Calculated properties

formula & symmetry & case & functional & remark & result & experiment \\
\hline
intermetallic Ta$_3$W$_4$Mo$_2$ & No. 164 & - & MACE-MPA-0 (machine-learned potential) & - & bulk modulus 318 GPa & - \\
Sc$_5$Ge$_3$ (scandium germanide) & No. 193 & - & optB88-vdW & - & density of states within about 0.4 eV of the Fermi level 0.682 states/eV per atom & - \\
D03 Fe$_3$Ge & - & - & r2SCAN & - & density of states within about 0.4 eV of the Fermi level 0.787 states/eV per atom; spin polarisation near the Fermi level -50.92 %; largest spin moment on one atom 2.707 μB & Fe3Ge (Pm-3m): ordered moment 2.2 μB (for Fe, by magnetisation measurements) \\
HfZr$_2$S$_3$Se$_3$ & - & freestanding sheet & r2SCAN & doubtful & electron affinity 5.11 eV & - \\
intermetallic Ti$_3$Ru$_2$(101) slab & No. 123 & 11.9-Å-thick slab & HSEsol & - & work function 3.76 eV & - \\
β-MgMoO$_4$ & - & tin dopant on a magnesium site (site 2 of 2), sublattice concentration 1/8 & r2SCAN & - & theoretical widest gap near the Fermi level 2.544 eV; theoretical gap between filled and empty levels 2.544 eV & MgMoO4 (C2/m): optical gap 4.97 eV (the energy at which the edge's Urbach tails converge, from 100 to 500 K, by optical absorption, on a single crystal) \\
InSn$_3$Se$_4$ (indium tin selenide) & No. 123 & (110) surface, 5.9-Å-thick slab & PET-OMat-S (machine-learned potential) & - & surface energy 0.08 J/m2 & - \\
La3Ta2N6 & I4/mmm & (101) surface, 11.9 Å film & BEEF-vdW & - & theoretical band gap 0.00 eV & - \\
YSc4In3N8 & P2/m & Lu substituting for Sc (site 2 of 2), 1 in 12 & r2SCAN & - & substitution energy 0.18 eV & - \\
ordered BaSr$_{0.25}$Ca$_{0.75}$Bi & No. 121 & - & r2SCAN & - & density 5.459 g/cm³; mean distance to the nearest neighbour 3.503 Å; lattice constant a 7.216 Å; lattice constant c 18.61 Å; mean distance from Ca to its 8 nearest neighbours 3.504 Å; mean distance from Sr to its 8 nearest neighbours 3.525 Å & - \\
Sc$_2$C (scandium carbide) & No. 164 & - & r2SCAN & - & density of states within about 0.4 eV of the Fermi level 0.736 states/eV per atom & - \\
intermetallic Co$_7$Ni$_2$ & No. 162 & neutral missing nickel atom, 27-atom host supercell, Ni-rich regime & HSE06 & doubtful: it includes the strain energy of another functional's geometry & formation energy 1.07 eV & - \\
intermetallic IrCu(100) slab & No. 12 & 10.7-Å-thick slab & HSE06 & - & work function 4.95 eV & - \\
BaLaRu$_2$Ge$_2$ (barium lanthanum ruthenium germanide) & No. 99 & neutral missing germanium atom (site 2 of 2), 24-atom cell, chemical potentials of the pure elements & LAK & doubtful: it includes the strain energy of another functional's geometry & formation energy 3.44 eV & - \\
cesium hexachlorocerate(IV) & P$\bar{3}$m1 & (0001) surface, slab thickness = 6.0 Å & N12-SX & - & theoretical band gap 4.14 eV & - \\
Y2NbIr4Si3 & P-4m2 & - & BEEF-vdW & - & density of states within about 0.4 eV of the Fermi level 0.576 states/eV per atom & - \\
CdZnO2 & Pna21 & (100) surface, 5.9 Å film & PBEsol & - & electron affinity 4.91 eV & - \\
SrTiF$_6$ (strontium titanium fluoride) & - & (110)-oriented slab, about 9 Å thick, orientation given in the ordered crystal's axes, with hydrogen in place of the outermost fluorine & PBEsol & - & theoretical band gap 0.00 eV & - \\
FrPbCO$_3$F & No. 187 & neutral missing francium atom, 28-atom cell, chemical potentials of the pure elements & PBEsol & doubtful & formation energy 4.44 eV & - \\
intermetallic CuIn(100) slab & No. 87 & 4.7-Å-thick slab & r2SCAN+SOC & doubtful: it includes the strain energy of another functional's geometry & surface energy 0.87 J/m2 & - \\
BaCuCoF$_6$ (barium copper cobalt fluoride) & No. 5 & - & HISS & - & theoretical band gap 3.94 eV & - \\
intermetallic Ti$_3$Au$_5$ & No. 123 & - & r2SCAN & - & volume 17.0 Å³/atom & - \\
TlO3Cl & R3m & - & BEEF-vdW & doubtful: it relaxed to a cell whose proportions differ from the given one's by over 8% & electron effective mass 1.01 m_e & - \\
Ba$_6$GaSb$_2$ (barium gallium antimonide) & No. 157 & neutral gallium-on-antimony antisite, supercell size: 27 atoms & HSE06 & - & density of states within about 0.4 eV of the Fermi level 0.588 states/eV per atom & - \\